DFT results

crystal; space group; case; experiment; functional; result
BNi₆Si₂; P-62m; -; -; r2SCAN, harmonic; "minimum optical phonon frequency at q = 0 (r2SCAN, imaginary given as negative) 161 cm-1; r2SCAN maximum zone-center phonon frequency without the nonanalytic correction 582 cm-1; lowest r2SCAN vibrational frequency among modes that double the unit cell (negative for an imaginary mode) -14 cm-1; softest unstable phonon frequency calculated with the r2SCAN functional (negative, or 0 if there is none) -14 cm-1; maximum phonon frequency (r2SCAN) 651 cm-1"
Lu₃Sc₄MgIr₈ intermetallic; Pm-3m; -; -; r2SCAN, harmonic; "minimum optical phonon frequency at q = 0 (r2SCAN, imaginary given as negative) 94 cm-1; r2SCAN maximum zone-center phonon frequency without the nonanalytic correction 317 cm-1; lowest r2SCAN vibrational frequency among modes that double the unit cell (negative for an imaginary mode) 61 cm-1; softest unstable phonon frequency calculated with the r2SCAN functional (negative, or 0 if there is none) 0 cm-1; maximum phonon frequency (r2SCAN) 317 cm-1; mode-averaged phonon frequency ω_avg from the r2SCAN meta-GGA 159 cm-1"
rock-salt CTi; Fm-3m; -; -; r2SCAN, harmonic; "minimum optical phonon frequency at q = 0 (r2SCAN, imaginary given as negative) 511 cm-1; r2SCAN maximum zone-center phonon frequency without the nonanalytic correction 511 cm-1; lowest r2SCAN vibrational frequency among modes that double the unit cell (negative for an imaginary mode) 255 cm-1; softest unstable phonon frequency calculated with the r2SCAN functional (negative, or 0 if there is none) 0 cm-1; maximum phonon frequency (r2SCAN) 743 cm-1; mode-averaged phonon frequency ω_avg from the r2SCAN meta-GGA 450 cm-1"
ordered In₀.₂Al₀.₈N; Cmc2₁; -; -; r2SCAN+rVV10, harmonic; "minimum optical phonon frequency at q = 0 (r2SCAN, imaginary given as negative) 138 cm-1; r2SCAN maximum zone-center phonon frequency without the nonanalytic correction 801 cm-1; lowest r2SCAN vibrational frequency among modes that double the unit cell (negative for an imaginary mode) 82 cm-1; softest unstable phonon frequency calculated with the r2SCAN functional (negative, or 0 if there is none) 0 cm-1; maximum phonon frequency (r2SCAN) 873 cm-1; mode-averaged phonon frequency ω_avg from the r2SCAN meta-GGA 491 cm-1"
SmNiO₃ (samarium nickel oxide); R-3c; -; -; r2SCAN, harmonic; "minimum optical phonon frequency at q = 0 (r2SCAN, imaginary given as negative) -178 cm-1; r2SCAN maximum zone-center phonon frequency without the nonanalytic correction 609 cm-1; lowest r2SCAN vibrational frequency among modes that double the unit cell (negative for an imaginary mode) 67 cm-1; softest unstable phonon frequency calculated with the r2SCAN functional (negative, or 0 if there is none) -178 cm-1; maximum phonon frequency (r2SCAN) 618 cm-1"
AlCa₂O₆Sb; P2₁/c; -; -; r2SCAN, harmonic; "minimum optical phonon frequency at q = 0 (r2SCAN, imaginary given as negative) 132 cm-1; r2SCAN maximum zone-center phonon frequency without the nonanalytic correction 782 cm-1; lowest r2SCAN vibrational frequency among modes that double the unit cell (negative for an imaginary mode) 97 cm-1; softest unstable phonon frequency calculated with the r2SCAN functional (negative, or 0 if there is none) 0 cm-1; maximum phonon frequency (r2SCAN) 791 cm-1; mode-averaged phonon frequency ω_avg from the r2SCAN meta-GGA 378 cm-1"
Ca7YPd8; Pm-3m; -; -; r2SCAN, harmonic; "minimum optical phonon frequency at q = 0 (r2SCAN, imaginary given as negative) 41 cm-1; r2SCAN maximum zone-center phonon frequency without the nonanalytic correction 243 cm-1; lowest r2SCAN vibrational frequency among modes that double the unit cell (negative for an imaginary mode) 38 cm-1; softest unstable phonon frequency calculated with the r2SCAN functional (negative, or 0 if there is none) 0 cm-1; maximum phonon frequency (r2SCAN) 243 cm-1; mode-averaged phonon frequency ω_avg from the r2SCAN meta-GGA 119 cm-1"
LiCoBeSi (lithium cobalt beryllium silicide); F-43m; -; -; r2SCAN, harmonic; "minimum optical phonon frequency at q = 0 (r2SCAN, imaginary given as negative) 286 cm-1; r2SCAN maximum zone-center phonon frequency without the nonanalytic correction 580 cm-1; lowest r2SCAN vibrational frequency among modes that double the unit cell (negative for an imaginary mode) 93 cm-1; softest unstable phonon frequency calculated with the r2SCAN functional (negative, or 0 if there is none) 0 cm-1; maximum phonon frequency (r2SCAN) 592 cm-1; mode-averaged phonon frequency ω_avg from the r2SCAN meta-GGA 336 cm-1"
TaB (tantalum boride); Cmcm; -; -; r2SCAN, harmonic; "minimum optical phonon frequency at q = 0 (r2SCAN, imaginary given as negative) 165 cm-1; r2SCAN maximum zone-center phonon frequency without the nonanalytic correction 599 cm-1; lowest r2SCAN vibrational frequency among modes that double the unit cell (negative for an imaginary mode) 131 cm-1; softest unstable phonon frequency calculated with the r2SCAN functional (negative, or 0 if there is none) 0 cm-1; maximum phonon frequency (r2SCAN) 683 cm-1; mode-averaged phonon frequency ω_avg from the r2SCAN meta-GGA 377 cm-1"
Al₂Ta₆O₁₁ (aluminum tantalum oxide); P-3m1; -; -; r2SCAN, harmonic; "minimum optical phonon frequency at q = 0 (r2SCAN, imaginary given as negative) 110 cm-1; r2SCAN maximum zone-center phonon frequency without the nonanalytic correction 820 cm-1; lowest r2SCAN vibrational frequency among modes that double the unit cell (negative for an imaginary mode) 51 cm-1; softest unstable phonon frequency calculated with the r2SCAN functional (negative, or 0 if there is none) 0 cm-1; maximum phonon frequency (r2SCAN) 875 cm-1; mode-averaged phonon frequency ω_avg from the r2SCAN meta-GGA 384 cm-1"
Na4Sr(CN2)3; Im-3m; -; -; r2SCAN, harmonic; "minimum optical phonon frequency at q = 0 (r2SCAN, imaginary given as negative) 74 cm-1; r2SCAN maximum zone-center phonon frequency without the nonanalytic correction 2050 cm-1; lowest r2SCAN vibrational frequency among modes that double the unit cell (negative for an imaginary mode) 65 cm-1; softest unstable phonon frequency calculated with the r2SCAN functional (negative, or 0 if there is none) 0 cm-1; maximum phonon frequency (r2SCAN) 2149 cm-1; mode-averaged phonon frequency ω_avg from the r2SCAN meta-GGA 450 cm-1"
LaAuGe (lanthanum gold germanide); P6₃mc; element: Au; -; r2SCAN, harmonic; "minimum optical phonon frequency at q = 0 (r2SCAN, imaginary given as negative) 64 cm-1; r2SCAN maximum zone-center phonon frequency without the nonanalytic correction 183 cm-1; lowest r2SCAN vibrational frequency among modes that double the unit cell (negative for an imaginary mode) 40 cm-1; softest unstable phonon frequency calculated with the r2SCAN functional (negative, or 0 if there is none) 0 cm-1; maximum phonon frequency (r2SCAN) 211 cm-1; mode-averaged phonon frequency ω_avg from the r2SCAN meta-GGA 108 cm-1"
Tb11CdAuGe8Si3O42; P-3m1; element: Ge; -; r2SCAN, harmonic; "minimum optical phonon frequency at q = 0 (r2SCAN, imaginary given as negative) 46 cm-1; r2SCAN maximum zone-center phonon frequency without the nonanalytic correction 833 cm-1; lowest r2SCAN vibrational frequency among modes that double the unit cell (negative for an imaginary mode) 36 cm-1; softest unstable phonon frequency calculated with the r2SCAN functional (negative, or 0 if there is none) 0 cm-1; maximum phonon frequency (r2SCAN) 848 cm-1; mode-averaged phonon frequency ω_avg from the r2SCAN meta-GGA 388 cm-1"
AlNO₄Ti₂; Cmcm; -; -; r2SCAN, harmonic; "minimum optical phonon frequency at q = 0 (r2SCAN, imaginary given as negative) 93 cm-1; r2SCAN maximum zone-center phonon frequency without the nonanalytic correction 838 cm-1; lowest cell-doubling phonon frequency calculated with r²SCAN (doubled primitive cell, imaginary modes negative) 68 cm-1; softest unstable phonon frequency calculated with the r2SCAN functional (negative, or 0 if there is none) -35 cm-1; maximum phonon frequency (r2SCAN) 931 cm-1"
AgI; F-43m; element: Ag; AgI (P63mc): highest zone-centre phonon = 112 cm⁻¹ (nanostructure, Raman scattering); r2SCAN+rVV10, harmonic; "minimum optical phonon frequency at q = 0 (r2SCAN, imaginary given as negative) 104 cm-1; r2SCAN maximum zone-center phonon frequency without the nonanalytic correction 104 cm-1; lowest r2SCAN vibrational frequency among modes that double the unit cell (negative for an imaginary mode) 13 cm-1; softest unstable phonon frequency calculated with the r2SCAN functional (negative, or 0 if there is none) 0 cm-1; maximum phonon frequency (r2SCAN) 125 cm-1; mode-averaged phonon frequency ω_avg from the r2SCAN meta-GGA 77 cm-1"
NaSnF₃ (sodium tin fluoride); Pnma; -; -; r2SCAN, harmonic; "minimum optical phonon frequency at q = 0 (r2SCAN, imaginary given as negative) -23 cm-1; r2SCAN maximum zone-center phonon frequency without the nonanalytic correction 451 cm-1; lowest r2SCAN vibrational frequency among modes that double the unit cell (negative for an imaginary mode) 25 cm-1; softest unstable phonon frequency calculated with the r2SCAN functional (negative, or 0 if there is none) -23 cm-1; maximum phonon frequency (r2SCAN) 489 cm-1"
ScMgAl₂ intermetallic; P4/mmm; -; -; r2SCAN+rVV10, harmonic; "minimum optical phonon frequency at q = 0 (r2SCAN, imaginary given as negative) 208 cm-1; r2SCAN maximum zone-center phonon frequency without the nonanalytic correction 319 cm-1; lowest r2SCAN vibrational frequency among modes that double the unit cell (negative for an imaginary mode) 100 cm-1; softest unstable phonon frequency calculated with the r2SCAN functional (negative, or 0 if there is none) 0 cm-1; maximum phonon frequency (r2SCAN) 340 cm-1; mode-averaged phonon frequency ω_avg from the r2SCAN meta-GGA 231 cm-1"